Calculated properties

Formula, Symmetry, System, Method, Remark, Result, expt.
trigonal ZrPt2Se6, P-3m1, -, vdW-DF, -, electronic density of states near the Fermi level (within about 0.2 eV) 0.138 states/eV per atom, -
rhombohedral Co3GeSnS2, R-3m, -, DFT (LDA), doubtful: the smearing may have much effect on the result, maximum atom-resolved spin moment 0.000 Bohr magnetons, -
orthorhombic GeF2, Pnma, +1.5% biaxial strain in the (010) plane, PBE+D3(BJ), -, d_max from Ge to its first coordination shell 1.997 angstrom; strain perpendicular to the (010) plane -0.507 %, -
La2YLuO6, P3m1, at 3 GPa, HSE06@PBE, -, calculated minimum vertical band gap 5.710 eV, -
hexagonal BN, P-6m2, +1.5% biaxial strain in the (0001) plane, GW (G0W0@PBE), -, calculated bandgap 5.85 eV, unstrained BN (P-6m2): optical gap 6.04 eV (deep-UV cryogenic micro-photoluminescence of the exciton)
Mn2FeO6, -, sheet, DFT-r2SCAN, not the ground state, magnetic moment 1.11 μB/atom, -
La2ScFeO6, R-3, -, PET-OMat-S (machine-learned potential), -, elastic modulus C44 47.26 GPa; Hill-averaged Poisson ratio 0.318; isotropic aggregate VP 5.800 km s⁻¹; transverse sound velocity vt of the polycrystalline aggregate 2.998 km s⁻¹; Debye temperature (elastic) 427.6 K, -
beta-CuCNS, P63mc, -, PBEsol0, -, calculated minimum vertical band gap 3.973 eV, "CuCNS (rhombohedral beta-CuCNS, R3m): smallest direct gap 3.84 eV (film, UV-vis absorption)"